| Compound | Space group | System | Theory | Remark | net magnetization [μ_B/atom] | measured |
|---|---|---|---|---|---|---|
| VNbS$_{2}$Se$_{2}$ | #156 | on the lattice of MoNbS2Se2 | vdW-DF-cx | - | 0.1 | - |
| VWO$_{4}$ | #31 | - | DFT-PBE | - | 0.3 | - |
| FePt$_{2}$Ni$_{9}$ | #123 | +3% biaxial strain in the (110) plane, other dimensions held | DFT-PBE | - | 0.8 | - |
| Pb2NbTiO6 | P4/mmm | +3% uniaxial strain along [110], other dimensions held | DFT-r2SCAN | - | 0.1 | - |
| hcp Co | #194 | - | WC | - | 1.6 | saturation moment per atom 1.71 μB (298 K) |
| TiFeO$_{3}$ | #160 | - | vdW-DF-C09 | - | 0.0 | - |
| TiPt$_{2}$Pd | #99 | on the lattice of TiCo2Pd | DFT-PBEsol | doubtful | 0.0 | - |
| Cr$_{3}$Mn$_{5}$O$_{12}$ | #148 | - | DFT-r2SCAN | - | 1.4 | - |
| GdBiV$_{2}$O$_{8}$ | #119 | - | PBEsol+U | - | 0.6 | - |
| Fe$_{7}$Ge$_{4}$ | #187 | +1% biaxial strain in the (11-20) plane | rev-vdW-DF2 | - | 1.2 | - |
| NiFe | #69 | +2% uniaxial strain along [100] | DFT-PBEsol | - | 1.6 | unstrained Fe0.5Ni0.5 (alloy, Fm-3m): saturation moment per atom 1.69 μB (experimental value quoted from Swartzendruber et al.) |
| Co$_{3}$Pt$_{2}$Ni$_{3}$ | #6 | +3% uniaxial strain along [010] | revPBE | - | 1.0 | - |
| LiCuVO4 | Imma | -4.5% biaxial strain in the (010) plane | DFT-PBEsol | - | 0.1 | unstrained LiCuVO4 (Imma): saturation moment per atom 0.1643 μB (single crystal, in a saturating field, along c, 1.3 K, pulsed-field magnetisation) |
| hexagonal RbNiF$_{3}$ | #194 | - | PBE+U | - | 0.0 | net moment 0.151 μB/atom (at 4.2 K, from the saturation magnetisation, on a single crystal) |
| Sr$_{3}$FeGe$_{5}$O$_{14}$ | #5 | - | DFT-r2SCAN | - | 0.2 | - |
| K$_{2}$CoNiF$_{6}$ | #123 | - | DFT-PBEsol | doubtful: the run may have ended in a false, metastable or unconverged electronic or spin state | 0.3 | - |
| Fe$_{2}$RuPd$_{2}$Ni$_{3}$ | #25 | - | LAK | - | 1.4 | - |
| Ti$_{2}$RuFeO$_{6}$ | #146 | - | WC | - | 0.4 | - |
| Ruddlesden-Popper Sr$_{2}$MnO$_{4}$ | - | +0.8% biaxial strain in the (001) plane | DFT-PBE | - | 0.0 | - |
| CdMnS$_{2}$ | #160 | - | PW91 | not the ground state | 1.2 | - |
| Ti$_{2}$Fe$_{2}$Pb | #127 | - | DFT-PBE | - | 0.5 | - |
| RuCoPtIr | P4mm | on the lattice of RuCoPtNi | DFT-PBEsol | doubtful | 0.3 | - |
| AgCrTe2 | R3m | +3% biaxial strain in the (0001) plane, other dimensions held | revPBE+U | - | 0.8 | - |
| MnAl | #221 | on the lattice of MnZn | DFT-r2SCAN | - | 0.0 | - |